Simulation summary

[PBE] LiGaGe (P6₃mc, no. 186), +1% (0001) biaxial strain (remark: doubtful): N(E) within ~0.2 eV of EF = 0.092 states/eV per atom
[revPBE] NaTiNCl (R3m, no. 160) (remark: doubtful): N(E) within ~0.2 eV of EF = 0.270 states/eV per atom, spin polarisation of the electronic states near the Fermi level = 95.90 %
[PBE] Co2PtNi2 (R-3m), +1.6% biaxial strain in the (0001) plane, other dimensions held: N(E) within ~0.2 eV of EF = 1.261 states/eV per atom, spin polarisation of the electronic states near the Fermi level = -74.01 %, maximum atom-resolved spin moment = 1.853 μB
[PBE] hafnium mononitride (Fm3̄m, no. 225), lattice parameters set to HfC values: N(E) within ~0.2 eV of EF = 0.329 states/eV per atom, average Fermi velocity = 10.16 10⁵ m/s
[LDA] TlCu₄Se₃ (P4/mmm, no. 123), -2% uniaxial deformation along [001]: N(E) within ~0.2 eV of EF = 0.333 states/eV per atom, energy relative to the unstrained structure = 1.076 meV per atom, uniaxial stress (tension positive) = -0.751 GPa
[PBEsol] ordered Ta₀.₅Nb₀.₅W (P2/m, no. 10), +1% (001) biaxial strain: N(E) within ~0.2 eV of EF = 0.688 states/eV per atom, energy relative to the unstrained structure = 3.314 meV per atom, mean in-plane stress σ∥ (positive = tensile) = 3.503 GPa
[rev-vdW-DF2] VNiSi (F-43m): N(E) within ~0.2 eV of EF = 1.342 states/eV per atom, average Fermi velocity = 1.428 10⁵ m/s, spin polarisation of the electronic states near the Fermi level = 76.79 %, maximum atom-resolved spin moment = 0.730 μB
[PBE] V₂FeAu (P4/mmm, no. 123): N(E) within ~0.2 eV of EF = 1.329 states/eV per atom, average Fermi velocity = 2.508 10⁵ m/s, spin polarisation of the electronic states near the Fermi level = 18.76 %, maximum atom-resolved spin moment = 1.275 μB
[r2SCAN] CuSnO₂, two-dimensional structure, isotropic in-plane strain of +2.4%: N(E) within ~0.2 eV of EF = 0.287 states/eV per atom, energy relative to the unstrained structure = 14.26 meV per atom, avg. in-plane σ2D (tension > 0) = 2.648 N/m
[PBEsol] Mn₂NiO₃ (P3̄m1, no. 164), -1.6% uniaxial deformation along [0001]: N(E) within ~0.2 eV of EF = 1.078 states/eV per atom, spin polarisation of the electronic states near the Fermi level = -32.21 %, maximum atom-resolved spin moment = 4.027 μB, energy relative to the unstrained structure = 6.188 meV per atom, uniaxial stress (tension positive) = -2.256 GPa
[LDA] Mn₂Co₄GeSb (R3̄m, no. 166), -1% (0001) biaxial strain (remark: doubtful): N(E) within ~0.2 eV of EF = 0.744 states/eV per atom
[PBEsol] Mo₃CrN₄ (P3̄m1, no. 164), +0.8% uniaxial deformation along [11̄00]: N(E) within ~0.2 eV of EF = 0.567 states/eV per atom, energy relative to the unstrained structure = 0.964 meV per atom, uniaxial stress (tension positive) = 4.046 GPa
[r2SCAN+rVV10] Ca₂Bi₂Te₅ (P3̄m1, no. 164): N(E) within ~0.2 eV of EF = 0.646 states/eV per atom
[LDA] AgSn (R-3m): N(E) within ~0.2 eV of EF = 0.318 states/eV per atom, structural energy difference relative to the P3m1 form = -47.17 meV per atom
[PBEsol] NbWGeSi₃ (Cm, no. 8), external pressure of 8 GPa: N(E) within ~0.2 eV of EF = 0.250 states/eV per atom
[PBE] HfSnSe₄ (P4/mmm, no. 123), external pressure of 4 GPa: N(E) within ~0.2 eV of EF = 0.559 states/eV per atom
[PBE] hcp cobalt metal (P6₃/mmc, no. 194), -4.5% (0001) biaxial strain: N(E) within ~0.2 eV of EF = 0.933 states/eV per atom, average Fermi velocity = 3.467 10⁵ m/s, spin polarisation of the electronic states near the Fermi level = -66.92 %, maximum atom-resolved spin moment = 1.580 μB, energy relative to the unstrained structure = 77.25 meV per atom, mean in-plane stress σ∥ (positive = tensile) = -27.74 GPa [measured: unstrained Co (P63/mmc): ordered moment = 1.71 μB (powder, for Co)]
[PBEsol] SnZnO₂ (R3̄m, no. 166), external pressure of 12 GPa: N(E) within ~0.2 eV of EF = 0.147 states/eV per atom
[PBEsol] V₂MoReS₈, two-dimensional structure, uniaxial ΔL/L0 = +1.5% along the in-plane direction orthogonal to a shortest lattice vector: N(E) within ~0.2 eV of EF = 0.347 states/eV per atom
[LDA+SOC] HfPtSSe3 (P3m1): N(E) within ~0.2 eV of EF = 0.167 states/eV per atom
[LAK] MnCoAs4 (P2/m): N(E) within ~0.2 eV of EF = 0.323 states/eV per atom, spin polarisation of the electronic states near the Fermi level = -50.57 %, maximum atom-resolved spin moment = 2.117 μB
[LDA] PdNiGeSi (Pmc2₁, no. 26), ε_biax = +2% in the (001) plane, all other strains zero: N(E) within ~0.2 eV of EF = 0.312 states/eV per atom
[LDA] In₄SbN₃ (P4̄3m, no. 215): N(E) within ~0.2 eV of EF = 0.257 states/eV per atom, modulus of rigidity (Hill average) = 26.19 GPa, modulus of elasticity (Hill average) = 72.36 GPa, c11 = 126.8 GPa, c12 = 89.21 GPa, c44 = 32.71 GPa
[LDA] HfTa2C3 (Immm): N(E) within ~0.2 eV of EF = 0.272 states/eV per atom, modulus of rigidity (Hill average) = 235.3 GPa, modulus of elasticity (Hill average) = 569.6 GPa
[PBE] FePtNi₂ (R3̄m, no. 166): N(E) within ~0.2 eV of EF = 1.063 states/eV per atom, average Fermi velocity = 3.233 10⁵ m/s, spin polarisation of the electronic states near the Fermi level = -65.70 %, maximum atom-resolved spin moment = 2.736 μB, Drude ħω_p (rms average over x, y and z) = 6.188 eV, ab-plane unscreened plasma frequency = 6.757 eV
[SCC-DFTB (tight binding)] elemental silver (R3̄m, no. 166): N(E) within ~0.2 eV of EF = 0.350 states/eV per atom, average Fermi velocity = 10.95 10⁵ m/s
[PBE] Ti3Co3Ge2Si (P-62m), -1% biaxial strain in the (0001) plane (remark: doubtful: the average over energy may be far from the value at the Fermi level itself, and can even change the other way): N(E) within ~0.2 eV of EF = 0.789 states/eV per atom
[revPBE] ordered Ba₀.₅Sr₀.₅RuO₃ (Amm2, no. 38): N(E) within ~0.2 eV of EF = 0.695 states/eV per atom
[rev-vdW-DF2] Ge₂Cr₂O₅ (P3̄m1, no. 164): N(E) within ~0.2 eV of EF = 0.525 states/eV per atom, spin polarisation of the electronic states near the Fermi level = 66.11 %, maximum atom-resolved spin moment = 2.319 μB
[LDA] Ta₆AlSi (Pm3̄, no. 200): N(E) within ~0.2 eV of EF = 1.290 states/eV per atom
[LDA] SrZrPt2Bi2 (R3m): N(E) within ~0.2 eV of EF = 0.146 states/eV per atom
[LAK] Sr₂TaSnO₆ (P4/mmm, no. 123), external pressure of 4.5 GPa (remark: doubtful): N(E) within ~0.2 eV of EF = 0.175 states/eV per atom